Within HSE06, Zr3Sc3Ru2Pd4 (space group I4/mmm, tetragonal) ((110) plane strained biaxially by +0.8%) is found to have a volume of 17.9 Å³/atom.
Zn2STe (space group P-4m2, tetragonal) was studied in r2SCAN, where its volume equals 23.8 Å³/atom.
ε-TaN (space group P-62m, hexagonal) (pressure: 4 GPa) was studied in HSE06, where its volume equals 11.1 Å³/atom. Experimentally, TaN (P-62m) at ambient pressure has a volume of 11.34 Å³/atom (diffraction).
Within PET-OMAD-S (machine-learned potential), Ti2AuC (space group R3m, rhombohedral) is found to have a volume of 13.5 Å³/atom.
NiAl (space group Pmmn, orthorhombic) was studied in PBEsol, where its volume equals 12.2 Å³/atom. In experiments on NiAl (Pm-3m), the volume is 11.96 Å³/atom (diffraction).
Cd3Zn4Se7 (space group R3, rhombohedral) was studied in PET-OMat-S (machine-learned potential), where its volume equals 26.1 Å³/atom.
AlBN2 (space group P-4m2, tetragonal) (pressure: 10 GPa) was studied in PBEsol, where its volume equals 7.8 Å³/atom.
rock-salt ScSe (space group Fm-3m) (+2% biaxial strain in the (001) plane) was studied in LAK, where its volume equals 21.8 Å³/atom. In the lab, unstrained ScSe (Fm-3m) shows a volume of 20.09 Å³/atom (diffraction).
Within SCAN+rVV10, MgAg2Al2 (space group C2/m, monoclinic) (pressure: 3 GPa) is found to have a volume of 16.5 Å³/atom.
Within PBEsol, Hf6Mo3Tl2In (space group Cmmm) is found to have a volume of 19.6 Å³/atom.
Within SevenNet-l3i5 (machine-learned potential), K6B2Sb2AsP (space group P1, triclinic) is found to have a volume of 33.7 Å³/atom.
Cu3AuI4 (space group P-43m, cubic) was studied in rSCAN, where its volume equals 28.8 Å³/atom.
Within r2SCAN, HfZrCu4 (space group F-43m, cubic) is found to have a volume of 14.7 Å³/atom.
Pb5SSe3Te (space group I4mm, tetragonal) was studied in vdW-DF-cx, where its volume equals 29.8 Å³/atom.
Within PBEsol, La2IrNi2 (space group Immm, orthorhombic) is found to have a volume of 19.0 Å³/atom.
TaNb5As2P4 (space group Imm2, orthorhombic) ((001) plane strained biaxially by -1%) was studied in PET-OMAD-S (machine-learned potential), where its volume equals 15.9 Å³/atom.
Within SOGGA, Al3P2Sb (space group I-4m2, tetragonal) ((001) plane strained biaxially by +1%) is found to have a volume of 23.1 Å³/atom.
Within LDA, BaS3 (space group Cmcm, orthorhombic) is found to have a volume of 27.8 Å³/atom. Experiment gives BaS3 (P21212) a volume of 24.16 Å³/atom (diffraction).
Within MS-B86bl, RbSrSbCl6 (space group P312, trigonal) is found to have a volume of 39.6 Å³/atom.
TaRhNiAu (space group I-4m2, tetragonal) was studied in HSE06, where its volume equals 14.5 Å³/atom.
Within PBEsol, FrK2I2Cl (space group Cm) is found to have a volume of 43.1 Å³/atom.
W2AlC (space group P63/mmc, hexagonal) was studied in r2SCAN, where its volume equals 13.2 Å³/atom.
Within HSE06, Pt3Mg2Cu (space group P-3m1, trigonal) is found to have a volume of 15.2 Å³/atom.
Within LDA, TaRh2Ni (space group P4/mmm, tetragonal) is found to have a volume of 13.3 Å³/atom.
YGa2Cu3O6 (space group C2/m) was studied in SCAN+rVV10, where its volume equals 12.1 Å³/atom.
Within r2SCAN+SOC, TiPtCu4 (space group F-43m, cubic) is found to have a volume of 12.6 Å³/atom.
Au2In2SnSb (space group R3m, rhombohedral) was studied in PET-OMAD-S (machine-learned potential), where its volume equals 24.3 Å³/atom.
Within PET-OMat-S (machine-learned potential), BeZnTe2 (space group P3m1) (-1.5% biaxial strain in the (0001) plane) is found to have a volume of 25.5 Å³/atom.
Within SevenNet-0 (machine-learned potential), CaNiCu4 (space group P-6m2, hexagonal) is found to have a volume of 14.8 Å³/atom.
Within rVV10, TaNbIn (space group I4mm, tetragonal) is found to have a volume of 19.9 Å³/atom.
RbLi2VO4 (space group I-42m, tetragonal) was studied in MS2, where its volume equals 13.4 Å³/atom.
NiCuGa (space group Amm2) was studied in rVV10, where its volume equals 14.8 Å³/atom.